DFT results

InAl6Sb3As4 (C2/m) was studied in r²SCAN+SOC, where its calculated band-gap energy equals 0.00 eV.
GaAl4N5 (Immm) (+3% uniaxial strain along [010]) was studied in r²SCAN (remark: without LO-TO splitting), where its ω_max(Γ) equals 813 1/cm.
cubic Ba₂As (Fm-3m) was studied in r²SCAN, where its 300 K electron mean free path equals 5.959 nm.
trigonal Ba₂H₃Br (P-3m1) was studied in r²SCAN+D3(BJ), where its volume per atom equals 21.4 Å^3/atom. As measured, it has a volume of 21.56 Å³/atom (diffraction).
Within SevenNet-l3i5+D3(BJ) (machine-learned potential), Cd2Zn4SeS5 (P1) (+3% uniaxial strain along [001], other dimensions held) is found to have a strain-induced change in total energy of 6.215 meV atom⁻¹ and a uniaxial stress σ (positive in tension) of 2.998 GPa.
orthorhombic ordered SrRu₂SiAs₀.₅P₀.₅ (Amm2) was studied in PET-OMat-S (machine-learned potential), where its formation energy from the elements equals -0.73 eV/atom.
Cu3Au-type ZnPt₃ (on the lattice of MnPt3) was studied in MACE-MPA-0 (machine-learned potential) (remark: without LO-TO splitting), where its ω_max(Γ) equals 172 1/cm.
Within CHGNet 0.3.0 (machine-learned potential), cubic Mn₂CoIn (F-43m) (remark: not the ground state) is found to have a volume per atom of 14.3 Å^3/atom.
tetragonal LiMnSb (P4/nmm) was studied in GGA-PBEsol (remark: not the ground state), where its density of states within about 0.2 eV of the Fermi energy equals 0.693 states/eV per atom, its spin polarization near EF equals -25.43 % and its largest atomic spin magnetic moment equals 3.682 Bohr magnetons.
Within r²SCAN, zinc-blende InSb (F-43m) (+2.4% uniaxial strain along [110]) is found to have a volume per atom of 35.6 Å^3/atom. As measured, unstrained InSb (F-43m) has a volume of 33.85 Å³/atom (diffraction).
Within GGA-PBEsol, monoclinic Sr₄CdAg₃In₄ (Pm) is found to have a volume per atom of 26.9 Å^3/atom.
Within mBEEF, AlNbO4 (Cmmm) is found to have a hole effective mass (harmonic mean over directions) of 1.724 m_e.